DFT results

HSE gives monoclinic Ag2CO3 a volume per atom of 13.6 Å³/atom. Measurements on it find a volume of 12.57 Å³/atom (diffraction).
GGA-PBEsol predicts that ordered Ge1.25Si1.75C (space group Pm, monoclinic) (at p = 20 GPa) has a volume per atom of 13.3 Å³/atom.
GGA-PBEsol gives silver gallium telluride (AgGaTe2) (space group P-4m2, tetragonal) a volume per atom of 29.9 Å³/atom. In experiments on AgGaTe2 (I-42d), the volume is 29.51 Å³/atom (diffraction).
rSCAN gives wurtzite AlAs (space group P6_3mc, hexagonal) ([0001] axis strained uniaxially by +2%) a volume per atom of 23.2 Å³/atom. Experimentally, unstrained AlAs (F-43m) has a volume of 22.67 Å³/atom (diffraction).
vdW-DF-C09 gives ordered HgS0.6Se0.4 (space group Cm, monoclinic) ([010] axis strained uniaxially by +1.6%) a volume per atom of 27.6 Å³/atom.
GGA-PBEsol predicts that the Ni-Cu-Sn compound NiCu2Sn4 (space group R-3m, rhombohedral) (biaxially strained by -1.5% in the (0001) plane) has a volume per atom of 18.8 Å³/atom.
EAM (force field) gives the Ti-Cu-Al compound Ti2CuAl (space group P2_1/m, monoclinic) ([100] axis strained uniaxially by -2.4%) a volume per atom of 16.0 Å³/atom.
r²SCAN gives the Co-Pd-Ni-Cu compound CoPd4Ni2Cu (space group P4mm, tetragonal) a volume per atom of 13.0 Å³/atom.
rVV10 gives C4HN5 (space group P2_1/c, monoclinic) (at p = 2 GPa) a volume per atom of 11.1 Å³/atom. In the lab, C4HN5 (P21/c) at ambient pressure shows a volume of 12.72 Å³/atom (200 K, diffraction).
r²SCAN predicts that the Ag-Al compound Ag7Al3 (space group C2/m, monoclinic) has a volume per atom of 16.5 Å³/atom.
MEAM (force field) predicts that VCo (space group Pm-3m) has a volume per atom of 11.3 Å³/atom.
r²SCAN predicts that reidite (ZrSiO4) (space group I4_1/a, tetragonal) has a volume per atom of 9.9 Å³/atom. Experiment gives it a volume of 9.81 Å³/atom (diffraction).
PET-OMat-S (machine-learned potential) gives Ga6BN2As5 (space group Cm, monoclinic) a volume per atom of 18.5 Å³/atom.
r²SCAN gives palladium telluride (Pd8Te) (space group I4/mmm, tetragonal) a volume per atom of 15.6 Å³/atom.
optPBE-vdW gives WMo2 (space group P-1) (at 5 GPa) a volume per atom of 15.8 Å³/atom.
GGA-PBEsol gives the Sc-Ta-Fe compound Sc2TaFe (space group Imm2, orthorhombic) a volume per atom of 17.6 Å³/atom.